Calculated properties

orthorhombic hafnium zirconate (Cmmm, orthorhombic)
functional: GGA-PBEsol
calculated min. direct gap: 3.614 eV

Ga6PN5 (P31m), +1% biaxial strain in the (0001) plane
functional: PBE+D2
calculated min. direct gap: 1.332 eV

trigonal Al3GaIn2N6 (P31m, trigonal), +2.4% uniaxial deformation along [0001], cell otherwise fixed
functional: RPBE
calculated min. direct gap: 1.344 eV

tetragonal SnZnO2 (P4mm, tetragonal)
functional: HSE
calculated min. direct gap: 2.564 eV

hexagonal tungsten(IV) sulfide (P63/mmc, hexagonal)
functional: GGA-PBE
calculated min. direct gap: 1.851 eV
measured: smallest direct gap 1.97 eV (spectroscopic ellipsometry)

cubic Au3La3As4 (I-43d, cubic)
functional: HSE03
calculated min. direct gap: 1.059 eV

tetragonal Ca2H2ClBr (P4mm, tetragonal), (001) biaxial strain, ε = -2%
functional: optB88-vdW
calculated min. direct gap: 4.135 eV

Cu2InGaO4 (P-3m1)
functional: GGA-PBE
calculated min. direct gap: 1.131 eV

MgHg3Ge2Se8 (C2), +1.6% biaxial strain in the (001) plane
functional: AM05
calculated min. direct gap: 0.423 eV

rhombohedral ZnGeTi2O6 (R3, rhombohedral), (0001) biaxial strain, ε = -3%
functional: HSE03
calculated min. direct gap: 2.273 eV

K2SnF6 (P-3)
functional: GGA-PBE
calculated min. direct gap: 5.465 eV

monoclinic In6P5As (Pm, monoclinic), (001) biaxial strain, ε = +1%
functional: GGA-PBEsol
calculated min. direct gap: 0.267 eV

cubic barium zirconium oxide
functional: HSE06@PBE
calculated min. direct gap: 5.242 eV
measured: smallest direct gap 4.89 eV (cubic perovskite, UV-visible transmittance)

rhombohedral strontium nitride fluoride (R-3m, rhombohedral)
functional: PBE+D2
calculated min. direct gap: 1.571 eV

trigonal Nb2SrBa3O9 (P-3m1, trigonal), +2% uniaxial strain parallel to [0001]
functional: GGA-PBEsol
calculated min. direct gap: 3.099 eV

InGaS3 (R3c), -1.5% biaxial strain in the (0001) plane
functional: PBE0
calculated min. direct gap: 2.197 eV
measured: unstrained InGaS3 (P61): band gap 2.73 eV (imaging spectroscopic ellipsometry)

SnPtS4 (P2/m)
functional: HSE06@PBE
calculated min. direct gap: 1.693 eV

tetragonal NaLiO (I4/mmm, tetragonal)
functional: revPBE+D3(BJ)+U
calculated min. direct gap: 0.445 eV

trigonal B3PAsSb (P3m1, trigonal)
functional: PBEsol+D3(BJ)
calculated min. direct gap: 1.644 eV

orthorhombic lanthanum orthoniobate (Cmmm, orthorhombic), same cell size and shape as YNbO4
functional: RPBE
calculated min. direct gap: 2.476 eV
measured: unstrained LaNbO4 (monoclinic fergusonite, C2/c): band gap 4.35 eV (powder, UV-vis diffuse reflectance)

orthorhombic AlGa4P4As (Imm2, orthorhombic), (001) biaxial strain, ε = +0.8%
functional: r²SCAN
calculated min. direct gap: 1.648 eV

monoclinic SnCdGe2O7 (C2, monoclinic)
functional: vdW-DF-C09
calculated min. direct gap: 1.629 eV

indium(II) selenide, sheet, in-plane εxx = εyy = +1%
functional: AM05
calculated min. direct gap: 1.422 eV

SnO (Pmn21)
functional: r2SCAN0
calculated min. direct gap: 3.555 eV
measured: SnO (P4/nmm): smallest direct gap 2.27 eV

TiNiSi (F-43m)
functional: GGA-PBE
calculated min. direct gap: 1.277 eV

monoclinic GaInO3 (Cm, monoclinic), -1.2% uniaxial strain parallel to [010]
functional: HSE03
calculated min. direct gap: 2.592 eV
measured: unstrained GaInO3 (β-Ga2O3 type, C2/m): band gap 3.3 eV (approximate)

trigonal ZnPbTe2 (P3m1, trigonal)
functional: HSE06@PBE
calculated min. direct gap: 1.380 eV

hexagonal SnSc2CdO6 (P-6m2, hexagonal), at 9 GPa
functional: HSE
calculated min. direct gap: 0.379 eV

tetragonal BiOBr (P4/nmm)
functional: PBE+D3(BJ)
calculated min. direct gap: 2.370 eV
measured: smallest direct gap 3.0 eV (293 K, optical absorption)

orthorhombic zinc germanium dinitride, (001) biaxial strain, ε = +0.5%
functional: PBE0@PBE
calculated min. direct gap: 3.587 eV
measured: unstrained ZnGeN2 (Pna21): band gap 3.2 eV (powder, diffuse reflectance at room temperature)

orthorhombic tungstia (Cmcm, orthorhombic)
functional: optB88-vdW
calculated min. direct gap: 1.729 eV
measured: WO3 (P21/c): smallest direct gap 3.5 eV (direct optical gap, photoelectrochemical)

stishovite (silicon(IV) oxide) (P42/mnm, tetragonal), +4.5% uniaxial strain parallel to [110]
functional: PBE0@PBE
calculated min. direct gap: 7.803 eV
measured: unstrained SiO2 (P42/mnm): optical gap 8.75 eV (single crystal, 290 K, optical absorption threshold)